First-principles data

Q: What does DFT-PBEsol give for a (11-20) slab of hcp Y in P63/mmc (5.4 Å film)?
A: The work function is 2.94 eV.
In the lab, Y (P63/mmc) shows a work function of 3.1 eV (photoelectric measurement).

Task: estimate the DFT-PBEsol result for a (10-10) slab of N3NbTa2 in P-62c (13.6 Å film).
Answer: work function 4.58 eV

Q: What does DFT-r2SCAN give for a (101) slab of In2Ni in I4/mcm (8.4 Å film)?
A: The work function is 4.33 eV.

Q: What does DFT-PBEsol give for a sheet of FeI4Ni?
A: The work function is 4.95 eV.

Q: What does vdW-DF-cx give for a (100) slab of IrO4Ti in Cmmm (12.8 Å film)?
A: The work function is 5.91 eV.

Q: What does DFT-PBEsol give for a sheet of BrCY?
A: The work function is 4.63 eV.

Q: What does DFT-PBE give for the (001) surface of HfTiSi4 in P2/c (12.1 Å film)?
A: The work function is 4.79 eV.

Task: estimate the DFT-PBEsol result for a (001) slab of CoIr in C2/m (8.6 Å film).
Answer: work function 5.26 eV

Task: estimate the DFT-PBEsol result for a (100) slab of As2CaCoNi in I-4m2 (4.0 Å film).
Answer: work function 4.65 eV

Q: What does DFT-r2SCAN give for a (110) slab of Ge4NbTi in F222 (6.5 Å film)?
A: The work function is 4.52 eV.

Task: estimate the PBE+D3(BJ) result for a sheet of CuSbPCl in P3m1 (4 layers) (remark: doubtful).
Answer: work function 6.32 eV

Task: estimate the DFT-PBE result for a (110) slab of NiPdV in Imm2 (6.5 Å film).
Answer: work function 4.85 eV

Q: What does DFT-PBE give for a neutral Ga-on-Se antisite in a sheet of GaSe (36-atom cell) (remark: doubtful)?
A: The work function is 4.83 eV.

Task: estimate the rev-vdW-DF2 result for a sheet of NbS3SeW in C2/m (2 layers).
Answer: work function 6.11 eV

Task: estimate the DFT-PBE result for a (010) slab of ordered PdGe0.5Si0.5 in Pmc21 (18.8 Å film).
Answer: work function 4.34 eV

Task: estimate the PBE+D3(BJ) result for a (001) film of LuBi (about 12 Å thick).
Answer: work function 4.04 eV